DFT results

* RbScIn2I6 (space group R3), on the lattice of RbYIn2I6: HISS+SOC calculated minimum direct band gap 3.058 eV
* delafossite AgAlO2 (space group R-3m), +1.5% biaxial strain in the (10-10) plane: evGW0@PBEsol calculated minimum direct band gap 4.012 eV
* RbMgN₃O₆ (space group No. 146): PBE0 calculated minimum direct band gap 5.441 eV
* Ba₃SrNb₂O₉ (space group No. 164), +2% uniaxial strain along [11-20]: DD-RSH-CAM calculated minimum direct band gap 5.708 eV
* CsTlHfF₆ (space group No. 149): HSE06 calculated minimum direct band gap 6.419 eV
* TaFe₂Al (space group No. 225), on the lattice of VFe2Al: HSE06 calculated minimum direct band gap 1.520 eV, maximum local spin moment 0.000 μ_B
* rock-salt MgSe (space group Fm-3m), -3% uniaxial strain along [111]: EV93 calculated minimum direct band gap 2.963 eV; vs observed: unstrained MgSe (zincblende, F-43m): band gap 4.0 eV
* YK₂BiSeS₃ (space group No. 6): HLE17 calculated minimum direct band gap 2.770 eV
* rock-salt SrS (space group Fm-3m), +1.6% uniaxial strain along [111]: r²SCAN calculated minimum direct band gap 3.360 eV; vs observed: unstrained SrS (NaCl type, Fm-3m): smallest direct gap 4.83 eV (single crystal, 2 K, direct gap at X point)
* InScGe₂O₇ (space group No. 5): HSE06 calculated minimum direct band gap 4.809 eV
* AlGa₃P₃As (space group No. 6): MN12-SX calculated minimum direct band gap 2.015 eV
* NaAlSe₂ (space group No. 140): evGW@r2SCAN calculated minimum direct band gap 4.495 eV
* AgBi₃O₆ (space group No. 10): PBEsol+D3(BJ) calculated minimum direct band gap 0.842 eV
* cristobalite-type BAsO4 (space group I-4), +2.4% biaxial strain in the (110) plane, other dimensions held: GW (G0W0 from r2SCAN) calculated minimum direct band gap 8.362 eV
* CuAl₃Sb₂Te₂ (space group No. 115): GGA-PBEsol calculated minimum direct band gap 0.824 eV
* MgHgTe₂ (space group No. 115), -1% biaxial strain in the (001) plane: LDA (VWN) calculated minimum direct band gap 0.437 eV
* KCuO (space group No. 139), +3% biaxial strain in the (001) plane: HSE06 calculated minimum direct band gap 2.772 eV, strain energy Es 7.448 meV atom⁻¹, half-trace of the in-plane stress tensor (compression negative) 1.829 GPa
* NaAsS₂ (space group No. 166): HSE06 calculated minimum direct band gap 2.312 eV; vs observed: NaAsS2 (P21/c): band gap 2.23 eV
* AlBAs₂ (space group No. 160): HSE06 calculated minimum direct band gap 1.413 eV
* In₂Al₂PAs₃ (space group No. 115), +2% biaxial strain in the (110) plane: r2SCAN+D4 calculated minimum direct band gap 1.194 eV
* indium antimonate (space group No. 12): r2SCANh+SOC calculated minimum direct band gap 2.785 eV
* cesium tetrabromopalladate(II) (space group No. 139): HSE06 calculated minimum direct band gap 2.970 eV
* AgCuGa2O4 (space group P-6m2), -3.6% biaxial strain in the (0001) plane, other dimensions held: WC calculated minimum direct band gap 1.363 eV
* BeZn₄S₅ (space group No. 119): HSE06 calculated minimum direct band gap 3.761 eV
* Ge₃Si (space group No. 115), at 2 GPa: HSE06 calculated minimum direct band gap 1.235 eV
* Li2BaTe2 (space group P-3m1): PBE0 calculated minimum direct band gap 3.750 eV
* ZrTeS4 (space group P2/m), +5.4% shear strain between [100] and [010]: HSE06+D3 calculated minimum direct band gap 1.617 eV, strain energy Es 1.093 meV atom⁻¹, shear stress component 0.270 GPa
* Al₃InAs₄ (space group No. 215): r2SCAN0 calculated minimum direct band gap 3.027 eV
* CdGaAlSeS₂Te (space group No. 1), on the lattice of MgGaAlSeS2Te: HSE06 calculated minimum direct band gap 2.608 eV
* In₅Al₃P₄Sb₄ (space group No. 160): HSE06 calculated minimum direct band gap 0.174 eV
* Na₂SrPbCl₆ (space group No. 146): HSE06 calculated minimum direct band gap 5.354 eV
* ScSCl (space group P-6m2): HSE06+D3 calculated minimum direct band gap 2.513 eV